formula, space group, case, theory, remark, result, lab value
Cd2ZnSTe2, P3m1, "neutral Te-on-Cd antisite (next to 3 S and 1 Te), 24-atom cell, from the pure elements", PBEsol, -, ΔE_f 2.64 eV, -
MgCdZnO3 (magnesium cadmium zinc oxide), "P3m1, no. 156", -, MACE-MPA-0+D3(BJ) (machine-learned potential), -, formation energy per atom -1.82 eV per atom, -
HfSSe, "P3m1, no. 156", -, PBE+D3(BJ), -, effective mass of electrons 0.50 m_0, -
Ni2PAs, "C2/m, no. 12", "neutral arsenic vacancy, vs. pure elements, 32 atoms/cell", r2SCAN, doubtful: it includes the strain energy of another functional's geometry, ΔE_f 0.65 eV, -
BaSrTiO4, I4mm, "neutral Ba-on-Sr antisite, 35-atom cell, from the pure elements", PBEsol, -, ΔE_f 0.31 eV, -
Li-Ag compound LiAg2, "P2/m, no. 10", -, optB86b-vdW, -, average DOS within approximately ±0.2 eV of the Fermi level 0.251 states/eV per atom, -
SnBiSbTe4, -, "neutral Bi-on-Sb antisite in a sheet, 28-atom cell", HSE03, doubtful, ionization potential 5.07 eV, -
Ga4ScAlN6 (gallium scandium aluminum nitride), "Cm, no. 8", "carbon-for-nitrogen substitution (site 2 of 6), site fraction 1/18", r2SCAN, -, cell spin magnetic moment 1 μB; maximum local spin moment 0.455 μB, -
α-germanium monosulfide, -, "2D form, 2L", HSE06@PBE, -, calculated smallest direct gap 2.114 eV, "bulk GeS (Pnma): smallest direct gap = 1.6 eV (single crystal, room-temperature absorption)"
κ-Fe3AlC, -, -, SevenNet-l3i5 (machine-learned potential), -, bulk modulus B 200 GPa, -
MgZnO2 (magnesium zinc oxide), "P-4m2, no. 115", "neutral oxygen interstitial, vs. pure elements, 32 atoms/cell", MACE-MPA-0 (machine-learned potential), -, ΔE_f 1.21 eV, -
CaCuO2 (calcium copper oxide), "P4/mmm, no. 123", "indium-for-copper substitution, site fraction 1/8", r2SCAN+SOC, -, average DOS within approximately ±0.4 eV of the Fermi level 0.150 states/eV per atom, -
Si3Ge5, "Pmm2, no. 25", "neutral silicon vacancy (next to 3 Ge and 1 Si), biaxial ε_∥ = +0.75% in (100) ({110} in cubic indices), 32 atoms/cell, Ge-rich chemical potentials", PBEsol, doubtful, ΔE_f 3.01 eV, -
CsRbSiBrI5, "Imm2, no. 44", -, HSE06@PBE, -, calculated bandgap 0.87 eV, -
TaFeSb, I-4m2, "neutral Ta vacancy, under -0.5% of biaxial strain in the (001) plane (on the ordered crystal's own axes), 24-atom cell, from the pure elements", TPSS, doubtful: it includes the strain energy of another functional's geometry, ΔE_f 3.14 eV, -
InGaSb2, P3m1, "(11-20) surface, 4.5 Å film", HSE06, -, EA 3.52 eV, -
CrVSe2Te2, "P-6m2, no. 187", "neutral tellurium on the chromium site, 24 atoms/cell", rev-vdW-DF2, -, average outward breathing displacement of the defect's nearest neighbours 0.214 angstrom; greatest distance moved by any host atom 0.216 angstrom, -
InGaAlP3 (indium gallium aluminum phosphide), "P3m1, no. 156", "zinc-for-aluminum substitution (site 1 of 2), site fraction 1/6", SevenNet-l3i5 (machine-learned potential), -, ΔE_sub 0.86 eV, -
AlSb (aluminum antimonide), -, "(110) facet, slab thickness = 10.9 Å", revPBE+D3, -, calculated smallest direct gap 1.254 eV, "bulk AlSb (zincblende, F-43m): smallest direct gap = 2.3 eV (295 K, critical point E0, electroreflectance)"
Fe3NiP2 (iron nickel phosphide), "Pmn2_1, no. 31", "(100) facet, slab thickness = 7.0 Å", PET-OMat-S (machine-learned potential), -, specific surface energy 1.86 J/m^2, -
Ge2Sb2Te5 (GST), "Cm, no. 8", "(010) facet, slab thickness = 6.0 Å", PBEsol, -, ionization potential 4.38 eV, -
InNbP2Br2, Pm, -, PBE+D3(BJ), -, cell length a 6.030 angstrom; length of lattice vector b 3.675 angstrom; lattice parameter c 6.712 angstrom; ρ 4.807 g/cm³; mean nearest-neighbor separation 2.532 angstrom; β angle of the conventional unit cell 94.03 deg, -
Hf4AlN3 (hafnium aluminum nitride), "P6_3/mmc, no. 194", -, r2SCAN, -, average DOS within approximately ±0.4 eV of the Fermi level 0.228 states/eV per atom, -
Zr3TiS8 (zirconium titanium sulfide), -, 2D form, r2SCAN, -, ionization potential 6.65 eV, -
InGaAlAs3 (indium gallium aluminum arsenide), "Cm, no. 8", "magnesium-for-gallium substitution (site 2 of 2), site fraction 1/6", LDA, -, ΔE_sub 0.28 eV, -
Ni-Cu compound NiCu3, "Pmmm, no. 47", "(110) facet, slab thickness = 8.3 Å", PBE, -, specific surface energy 1.45 J/m^2, -
TaNb5C6, P-6, -, r2SCAN+rVV10, -, average DOS within approximately ±0.4 eV of the Fermi level 0.488 states/eV per atom, -
Ta2Nb3N5 (tantalum niobium nitride), "P-6m2, no. 187", -, PBEsol, -, average DOS within approximately ±0.4 eV of the Fermi level 0.103 states/eV per atom, -
Co (cobalt), "Fm-3m, no. 225", "(110) facet, slab thickness = 8.6 Å", revPBE, -, average DOS within approximately ±0.2 eV of the Fermi level 1.090 states/eV per atom; spin polarization near E_F -71.27 %; maximum local spin moment 1.879 μB, -
Sc4AlInN6 (scandium aluminum indium nitride), "Cmmm, no. 65", -, PET-OMAD-S (machine-learned potential), -, formation energy per atom -1.51 eV per atom, -
In3AlO6 (indium aluminum oxide), "R3, no. 146", -, mBJ, doubtful, directional harmonic mean hole mass ⟨1/m_h*⟩⁻¹ 3.089 m_0, -
C (carbon), -, "boron substitutional in a sheet, with 3.12% boron and +2% equibiaxial strain in the sheet plane", PBEsol, -, vertical distance between the top and bottom atoms 0.000 angstrom; average bond length at the dopant site (3 nearest neighbors) 1.515 angstrom; relative change in area per atom 0.000 %, -